Experiment gives SiC (F-43m) a formation enthalpy of -65.3 kJ/mol (β, cubic, 298 K). When 3C-SiC is calculated with r2SCAN (remark: doubtful: it includes the strain energy of another functional's geometry), the formation energy is -0.4 eV per atom.
We ran rev-vdW-DF2 on monoclinic ReSnSe4 [P2/m] and found that its formation energy is -0.2 eV per atom.
We ran PBEsol on IrCoSi4 [R-3m] and found that its formation energy is -0.6 eV per atom.
We ran PET-OMat-S (machine-learned potential) on monoclinic Mg4CaBaSb4 [P2/m] and found that its formation energy is -0.7 eV per atom.
We ran PBE on Ba2SrHf3O9 [Cmmm] (remark: doubtful: it includes the strain energy of another functional's geometry) and found that its formation energy is -3.4 eV per atom.
We ran PBEsol on rhombohedral TiCrCAs [R3m] and found that its formation energy is -0.5 eV per atom.
When trigonal GaInP2 [P3m1] is calculated with LDA, the formation energy is -0.3 eV per atom.
When orthorhombic InAgS2 [Ama2] is calculated with revTPSS (remark: doubtful: it includes the strain energy of another functional's geometry), the formation energy is -0.3 eV per atom.
When cubic Ni3CoSi8 [Pm-3m] is calculated with SevenNet-0 (machine-learned potential), the formation energy is -0.4 eV per atom.
When trigonal SnSiC2 [P3m1] is calculated with RPBE (remark: doubtful: it includes the strain energy of another functional's geometry), the formation energy is 0.4 eV per atom.
We ran PBE+U on AgCrSnO4 [Imma] and found that its formation energy is -1.8 eV per atom.
When rhombohedral MoHfC2 [R-3m] is calculated with PBE, the formation energy is -0.5 eV per atom.
When Ba4TeSe3 [Pm-3m] is calculated with MACE-MPA-0 (machine-learned potential), the formation energy is -2.0 eV per atom.
We ran PBE+D3(BJ) on LiAg2Bi [Fm-3m] and found that its formation energy is -0.1 eV per atom.
Measurements on TiBaO3 (P4mm) find a formation enthalpy of -1660 kJ/mol (298 K, Barin's thermochemical tables). We ran PBE on cubic TiBaO3 and found that its formation energy is -3.1 eV per atom.
When TaMo5N6 [C2/m] is calculated with LDA, the formation energy is -0.9 eV per atom.
In experiments on LuS (Fm-3m), the formation enthalpy is -416.6 kJ/mol (powder, 298 K, Knudsen effusion mass spectrometry with Gibbs-Duhem integration). When rock-salt LuS [Fm-3m] is calculated with PBEsol, the formation energy is -2.0 eV per atom.
We ran PBEsol on monoclinic GaAlAs2 [Cc] and found that its formation energy is -0.4 eV per atom.
When monoclinic Zr2SnO6 [C2] is calculated with PBEsol, the formation energy is -2.5 eV per atom.
We ran MACE-MPA-0 (machine-learned potential) on ZrMoRu2N2 [P4mm] and found that its formation energy is 0.2 eV per atom.
We ran PBE on monoclinic SbNb2AsO10 [Pm] and found that its formation energy is -1.8 eV per atom.
We ran PBE on orthorhombic NiCoGe2 [Pmn21] (remark: doubtful: it includes the strain energy of another functional's geometry) and found that its formation energy is -0.3 eV per atom.
We ran PBE on orthorhombic HfGe3O8 [Cmmm] and found that its formation energy is -2.0 eV per atom.
We ran PET-OMat-S (machine-learned potential) on monoclinic CrLiS2 [C2/m] and found that its formation energy is -1.0 eV per atom.
We ran PET-OMat-S (machine-learned potential) on orthorhombic TiTaSi4 [F222] and found that its formation energy is -0.5 eV per atom.
When orthorhombic Mo2S3Se [Pmc21] is calculated with MACE-MPA-0+D3(BJ) (machine-learned potential), the formation energy is -0.9 eV per atom.
We ran PW91 on orthorhombic NbTa3C4 [Cmmm] (remark: doubtful: it includes the strain energy of another functional's geometry) and found that its formation energy is -0.6 eV per atom.
When orthorhombic Ti2CaPbO6 [Cmcm] is calculated with PBE, the formation energy is -2.7 eV per atom.
When orthorhombic In5Ag3 [Amm2] is calculated with PBEsol, the formation energy is 0.0 eV per atom.
We ran PBE on orthorhombic Nb2HfPb3O9 [Cmmm] and found that its formation energy is -2.1 eV per atom.
When orthorhombic InAlN2 [Pmma] is calculated with rev-vdW-DF2, the formation energy is -0.2 eV per atom.
We ran PBE+D3(BJ) on Re2S3Se [Cm] and found that its formation energy is -0.4 eV per atom.